Simulation summary

HSE gives tetragonal K₂MgSiTe₄ (#121) a theoretical direct gap E_g^dir of 2.08 eV, a ρ of 3.97 g/cm³ and a formation energy with respect to competing phases of -7 meV atom⁻¹.

Boltzmann equation in PET-OMat, on a structure that the potential relaxed and DFT didn't gives cubic MgO (#225) (temperature: 300) an off-diagonal fraction κ_OD/κ_L at room temperature (phonon Boltzmann transport, MLFF) of 0.60 %, a four-phonon scattering fraction for heat-carrying phonons at room temperature (BTE, MLIP) of 12.0 %, a phonon MFP at 50% of cumulative κ_L at room temperature from the Boltzmann transport equation with an MLIP of 34.2 nm, an a-axis lattice thermal conductivity at room temperature (BTE, machine-learned potential) of 44.57 W/(m·K), a lattice thermal conductivity along the b axis at room temperature from the Boltzmann transport equation with a machine-learning potential of 44.57 W/(m·K) and a c-axis lattice thermal conductivity at room temperature from the Boltzmann transport equation with a machine-learned potential of 44.57 W/(m·K). Measurements on it find a thermal conductivity of 37 W/(m K) (NaCl structure) and a thermal conductivity of 52 W/(m K) (300 K, handbook value).

r2SCAN+rVV10 predicts that triclinic Ag₂CdSnTe₂Se₂ (#1) has a ρ of 5.89 g/cm³, a formation energy with respect to competing phases of 37 meV atom⁻¹ and an E_coh of 3.00 eV atom⁻¹.

HSE predicts that monoclinic Ba₃Pt₂O₇ (#9) has a theoretical direct gap E_g^dir of 0.68 eV.

r²SCAN gives the (110) face of monoclinic CdSiAsP (#9) a surface formation energy of 0.82 J m⁻².

HSE06, with r2SCAN's spin-orbit correction gives monoclinic Nb₃SBr₆Cl (#8) (wavelength: 355, thickness: 2000, diameter: 50, bias: 3, gap: HSE06, bands: semilocal) a theoretical energy gap of the photodiode's absorbing layer of 1.61 eV.

Boltzmann equation in the hybrid HSE06 predicts that Pb4ZrTi3O12 (I4mm) (temperature: 300) has a κ_ph anisotropy ratio (max/min, 300 K, HSE06-BTE) of 1.53 and a mode-averaged relative phonon linewidth ⟨Γ/ω⟩ (HSE06 + BTE, 300 K) of 5.20 %.

Ziman's formula (on r2SCAN's electron-phonon coupling, with PBEsol's spin-orbit correction) gives Ta8Ir (R-3) (spin-orbit: if heavy) a relative increase in electron-phonon resistivity with temperature at room temperature in r²SCAN (spin-orbit correction included, if any) of 0.355 % per K.